Calculated properties

formula & space group & case & theory & remark & result & experimental value \\
\hline
Rb$_{9}$Pt$_{2}$C$_{4}$I$_{5}$ & #12 & - & HSE06 hybrid DFT & - & computed lowest direct bandgap 1.76 eV & - \\
pyrochlore AgSbO$_{3}$ & - & - & r2SCANh & - & computed lowest direct bandgap 1.93 eV; mass per unit volume 6.84 g/cm³; decomposition energy (negative if stable) -63 meV/atom & band gap = 2.3 eV (powder, spectroscopic ellipsometry) \\
BiInO$_{2}$ & #194 & - & r2SCAN+rVV10 & - & bulk elastic modulus 130 GPa & - \\
Ta5O7 & P4/mmm & - & r2SCAN+rVV10 & - & computed band-gap energy 0.00 eV & - \\
TiTaBO$_{6}$ & #113 & - & HSE06 hybrid DFT & - & computed lowest direct bandgap 3.60 eV; computed band-gap energy (incl. SOC) 3.39 eV & - \\
LiRuO$_{3}$ & #161 & - & HSE06 hybrid DFT & - & computed lowest direct bandgap 1.82 eV & - \\
Mn$_{2}$AlGe & #123 & - & r2SCAN meta-GGA & - & rigidity modulus 70 GPa; Young's modulus (Y) 170 GPa & - \\
TiTaCr & #5 & - & r2SCAN meta-GGA & - & mass per unit volume 10.09 g/cm³; decomposition energy (negative if stable) 57 meV/atom; atomisation energy per atom 5.32 eV per atom; D(E$_{F}$) 0.61 per eV per atom & - \\
LaCu$_{5}$Si & #12 & - & r2SCAN meta-GGA & - & formation energy per atom -0.23 eV per atom & - \\
Zr2Mn5Sn3 & Pmn21 & - & r2SCAN meta-GGA & - & volume per atom 19.0 Å³/atom & - \\
Cr2NbO6 & P-421m & - & r2SCAN+U & the magnetic order is undecided & net magnetization 0.56 μ_B/atom & - \\
Fr$_{6}$Te$_{2}$S & #139 & - & HSE06 hybrid DFT & - & computed band-gap energy 2.13 eV & - \\
MnIrSi & #62 & (101) surface plane & r2SCAN meta-GGA & - & γ$_{surf}$ 1.94 J m⁻² & - \\
AlZr3N5 & Cmcm & - & r2SCAN meta-GGA & - & net magnetization 0.00 μ_B/atom & - \\
AgAlF$_{5}$ & #15 & (100) surface plane & r2SCAN meta-GGA & - & γ$_{surf}$ 0.54 J m⁻² & - \\
Cd2NiO2(OH)2 & R-3m & - & r2SCAN meta-GGA & - & largest local moment 1.64 μ_B; saturation magnetic polarisation J$_{s}$ 0.00 T; energy gain of the FM state over the most stable alternative spin configuration -5 meV per magnetic atom & - \\
ZrV$_{2}$S$_{5}$ & #12 & - & r2SCAN+rVV10 & - & volume per atom 19.0 Å³/atom & - \\
Cs$_{2}$HgP & #166 & - & r2SCAN+rVV10 & - & bulk elastic modulus 17 GPa & - \\
NiPd5 & P-3m1 & - & r2SCAN meta-GGA & - & largest local moment 1.14 μ_B; saturation magnetic polarisation J$_{s}$ 0.37 T; absolute DOS spin polarization at E$_{F}$ 64 %; energy gain of the FM state over the most stable alternative spin configuration 8 meV per magnetic atom & - \\
LaIn$_{2}$ & #74 & - & r2SCAN meta-GGA & - & formation energy per atom -0.67 eV per atom & - \\
Be$_{3}$Sb$_{2}$P$_{4}$ & #1 & - & r2SCAN+rVV10 & - & mass per unit volume 3.84 g/cm³; decomposition energy (negative if stable) 109 meV/atom; atomisation energy per atom 3.68 eV per atom; D(E$_{F}$) 0.09 per eV per atom & - \\
BaCaSn$_{2}$Sb$_{4}$ & #8 & - & r2SCAN meta-GGA & - & volume per atom 34.1 Å³/atom & - \\
FeAlSi & #64 & - & r2SCAN meta-GGA & - & largest local moment 1.56 μ_B; saturation magnetic polarisation J$_{s}$ 0.00 T; absolute DOS spin polarization at E$_{F}$ 0.00 %; energy gain of the FM state over the most stable alternative spin configuration -37 meV per magnetic atom & - \\
Tm$_{4}$FeVO$_{10}$ & #1 & - & r2SCAN+U & 4f moments left out & largest local moment 3.82 μ_B; saturation magnetic polarisation J$_{s}$ 0.00 T; energy gain of the FM state over the most stable alternative spin configuration -121 meV per magnetic atom & - \\
YZn$_{4}$Ge$_{2}$ & #125 & - & r2SCAN meta-GGA & - & volume per atom 17.6 Å³/atom & - \\
HgTe & Pnma & - & rev-vdW-DF2 & - & interchain binding energy 142 meV/Å; formation energy of a single chain from the most stable bulk polymorph 178 meV/Å & - \\
LiYbAlF$_{6}$ & #163 & - & derived from DFT (r2SCAN) & - & E$_{g}$ (r2SCAN starting point of G0W0) 0.24 eV & - \\
PtIn$_{2}$Se$_{5}$ & #141 & - & r2SCAN+rVV10 & - & volume per atom 25.4 Å³/atom & - \\
LiAlH4 & Pbcn & - & HSE06 hybrid DFT & - & computed band-gap energy 4.21 eV & - \\
Ge2ON2 & Pnnm & - & HSE06 hybrid DFT & - & computed band-gap energy 4.04 eV & - \\
CaCdVO$_{3}$Te & #4 & - & r2SCAN meta-GGA & the magnetic order is undecided & largest local moment 0.83 μ_B; saturation magnetic polarisation J$_{s}$ 0.09 T; absolute DOS spin polarization at E$_{F}$ 79 %; energy gain of the FM state over the most stable alternative spin configuration 0.0 meV per magnetic atom & - \\
YRuGaSb3 & I4/mmm & - & r2SCAN+rVV10 & - & D(E$_{F}$) 0.27 per eV per atom & - \\